Simulation summary

8H-BaMnO3 (space group P6_3/mmc, No. 194) by r²SCAN+U => shear elastic modulus 57 GPa, Young's modulus 147 GPa
CdGe2O5 (space group P-1) by HSE06 => magnetic moment per atom 0.00 μB per atom
intermetallic Ti5Mn7 (space group P-3m1, No. 164) by r²SCAN => maximum local magnetic moment 2.64 μB, J_s 0.51 T, abs(P(E_F)) 6 %
Mg2ZnO3 (space group P-3m1), temperature: 300, bands: hse06, carriers: electrons, doping: 19 by strained cells' levels (r²SCAN, without spin-orbit coupling) => electron DP constant 7.0 eV
SrPd3O6 (space group Cmmm), temperature: 300 by PBEsol => relative contribution of four-phonon processes to the scattering of heat-carrying modes at 300 K, from the Boltzmann transport equation with the PBEsol functional 7.1 %, Λ_50 (PBEsol phonon BTE, 300 K) 123.2 nm
yttrium cobalt boride (YCo4B) (space group P6/mmm, No. 191), (11-22) surface plane by r²SCAN => WF 3.95 eV
calcium zinc selenide (Ca4ZnSe5) (space group R3m, No. 160) by HSEsol => magnetic moment per atom 0.00 μB per atom
intermetallic LaPd2Al3 (space group P6/mmm, No. 191) by r²SCAN with the coupling to phonons => linear specific heat coefficient γ_el (r2SCAN, incl. any SOC correction) 8.80 mJ/(mol K²)
calcium cadmium selenide (CaCdSe2) (space group P4/nmm, No. 129), (001) surface plane by r²SCAN => ionization energy 6.04 eV
intermetallic Cu2Al3 (space group P-3m1, No. 164), spin-orbit: if heavy by phonons alone in r²SCAN, at 300 K => electron-phonon resistivity ρ_e-ph at T = 300 K 6.58 μΩ-cm, electron λ_mfp (300 K, r2SCAN, any SOC correction applied) 22.4 nm
theta-Al2O3 (space group C2/m) by r²SCAN => bulk modulus B 205 GPa; vs measured: Al2O3 (phase not stated): bulk modulus = 255 GPa
intermetallic ZrNb3 (space group Immm, No. 71), (010) surface plane by r²SCAN => WF 4.48 eV
intermetallic MnNi4Zn3 (space group I4/mmm, No. 139) by r²SCAN => calculated density 8.59 g/cm^3, energy relative to the most stable decomposition products 30 meV per atom, cohesive energy 3.52 eV per atom, DOS(E_F) 0.33 per eV per atom
hafnium tin oxide (HfSnO4) (space group Cmmm, No. 65) by r²SCAN => high-frequency relative permittivity 4.18, min. optical phonon freq. 121 1/cm, highest Γ-point phonon frequency including LO–TO splitting 778 1/cm
AgAsS2 (space group Pnma, No. 62) by HSE06+D3 => calculated E_g (direct) 1.98 eV, calculated density 5.01 g/cm^3, energy relative to the most stable decomposition products 54 meV per atom; vs measured: AgAsS2 (phase not stated): smallest direct gap = 2.14 eV (293 K, photoconductivity spectral maximum); AgAsS2 (smithite, C2/c): density = 4.88 g/cm³
MgTiIn2 (space group P4/mmm), (203) surface by r²SCAN+rVV10 => surface formation energy 0.99 J/m^2
LiScSiO4 (space group Pnma, No. 62), (010) surface plane by r²SCAN+rVV10 => ionization energy 6.74 eV
K3SbTe3 (space group P2_13, No. 198) by r²SCAN => V/N 40.9 Å³ per atom; vs measured: volume = 40.09 Å³/atom (diffraction)
praseodymium nickel zirconium oxide (Pr2NiZrO6) (space group P2_1/c, No. 14) by r²SCAN+U => shear elastic modulus 72 GPa, Young's modulus 188 GPa
V5P2N (space group Pbam, No. 55) by r²SCAN => relative spread of the superconducting gap over the Fermi surface (r2SCAN, with any SOC correction) 100 %, London magnetic penetration depth of the defect-free crystal (r2SCAN plus any SOC correction) 126 nm, r2SCAN superconducting coherence length in the clean limit, including any spin-orbit correction 109 nm, r2SCAN λ⟨ω²⟩ with spin-orbit correction where applied 565 meV², r2SCAN logarithmically averaged phonon energy ħω_log, with the spin-orbit coupling correction if any 28.6 meV
ordered Mg0.8Cd0.2Se (space group Cmc2_1, No. 36), temperature: 300 by derived from AMSET without the carriers' screening of phonons (r²SCAN's bands fitted to HSE06's, with spin-orbit coupling), and from the phonons' Boltzmann equation (r²SCAN) => figure of merit zT at 900 K and optimal electron doping, with κ_l scaled from its 300 K value 0.163
cadmium zinc selenide (CdZn2Se3) (space group Cc, No. 9) by r²SCAN+rVV10 => V/N 24.3 Å³ per atom
Tl3SbS3 (space group R3m, No. 160) by r²SCAN+rVV10 => heat of formation -0.43 eV per atom
intermetallic Th7Ir3 (space group P6_3mc, No. 186) by r²SCAN, intrinsic part, bands filled at 300 K => SHC for spin along the spin-current direction (r2SCAN) 120 ħ/e S/cm, r2SCAN SHC 413 ħ/e S/cm